Computed values

We ran HSE06 on BaSrZn [F-43m] and found that its heat of formation is 0.02 eV atom⁻¹.
We ran GGA-PBEsol on C3Lu2N6 [C2/m] (remark: without LO-TO splitting) and found that its highest Γ-point phonon frequency is 2089 cm-1. Measurements on C3Lu2N6 (R-3c) find a highest zone-centre phonon of 2080 cm⁻¹ (infrared).
When ordered LaRuSi0.75Ge0.25 [I4mm] is calculated with PET-MAD-S 1.6 (machine-learned potential) (remark: without LO-TO splitting), the highest Γ-point phonon frequency is 323 cm-1.
When PdCu4 [I4/m] is calculated with HSE06, the theoretical energy gap is 0.00 eV.
When Al2Pd2TaV [P-4m2] is calculated with vdW-DF3-opt2, the C44 is 66.50 GPa, the isotropic Poisson ratio (VRH) is 0.333, the longitudinal wave velocity of the polycrystalline aggregate is 5.317 km/s, the isotropic aggregate VS is 2.662 km/s and the θD^el is 343.4 K.
When Rb2PdClF2Br [Amm2] is calculated with HSE06, the mean shortest distance from Cl to any other atom is 2.317 Å.
When BaRaCaSO6 [F-43m] is calculated with PBEsol+D3(BJ), the lowest optical-branch frequency at the BZ center (negative for an imaginary mode) is 120.4 cm-1, the mean electronic dielectric constant ε∞ is 4.268, the long-wavelength refractive index n∞ averaged over polarisation directions is 2.066 and the birefringence Δn (ne − no) is 0.000.
When MgCN2 [P63/mmc] (at 4.5 GPa) is calculated with r²SCAN, the ΔV/V is -4.085 %.
When Fe2Gd2Mn [Immm] (at p = 7.5 GPa) is calculated with GGA-PBEsol, the net magnetic moment μ is 2.65 Bohr magnetons per atom.
When CaGeZn [P4/nmm] is calculated with GGA-PBEsol, the volume per atom is 20.4 Å^3/atom.
We ran LDA on AlLaLi2O4 [I-42m] and found that its bulk modulus is 135 GPa.
We ran GGA-PBEsol on PtSe4Sn [P2/m] and found that its heat of formation is -0.20 eV atom⁻¹.
When ordered Sc0.2In0.8N [I-4m2] is calculated with r²SCAN, the direction-averaged hole mass mh (harmonic mean) is 0.613 mₑ.
When Ag3BaY2 [P4/mmm] is calculated with GGA-PBEsol, the electron-phonon resistivity at 300 K is 28.1 μΩ cm.
We ran HSE12s on MoTaW2 [Pm] and found that its theoretical energy gap is 0.00 eV.
When ordered YSc0.5In0.5N2 [Cmmm] (ε_biax = -2.4% in the (001) plane) is calculated with r²SCAN, the cell length a is 6.534 Å, the cell parameter along the b axis is 9.293 Å, the length of lattice vector c is 3.415 Å, the volumetric mass density is 6.305 g/cm³, the mean nearest-neighbor separation is 2.300 Å and the distance from nitrogen to the closest atom in its first coordination shell is 2.234 Å.
We ran GGA-PBEsol on F4LaLu3Se4 [Imm2] and found that its effective mass of electrons is 1.65 mₑ.
When AsGe5Ti3 [C2] is calculated with r²SCAN, the volumetric mass density is 6.803 g/cm³, the mean nearest-neighbor separation is 2.636 Å, the cell length a is 4.923 Å, the cell parameter along the b axis is 8.538 Å, the length of lattice vector c is 6.756 Å and the conventional unit-cell parameter β is 90.39 deg.
We ran MGGAC on H6Rb2Sn [Fm-3m] (in the unit cell of K2SnH6) and found that its theoretical smallest direct gap is 2.972 eV.
We ran HSE06 on AlCoGe [P4/nmm] and found that its net magnetic moment μ is 0.25 Bohr magnetons per atom.
We ran r²SCAN on Ir3Pt [Cmmm] and found that its electronic density of states near the Fermi level (within about 0.2 eV) is 1.138 states/eV per atom, its average band velocity magnitude at EF is 4.798 10⁵ m/s, its ħω_p (directional average) is 8.817 eV and its direction-averaged ρλ is 4.310 10⁻¹⁶ Ω m².
We ran GGA-PBEsol on ordered Pb2GeSe0.5Te2.5 [P3m1] and found that its volume per atom is 29.9 Å^3/atom.
We ran M06-2X on H4La2S2Sr [I4/mmm] (in the unit cell of SrAc2S2H4) and found that its theoretical energy gap is 4.27 eV.
When AgInSc2 [P4/mmm] (at p = 1 GPa) is calculated with HSE03 (remark: doubtful; without LO-TO splitting), the highest Γ-point phonon frequency is 223 cm-1.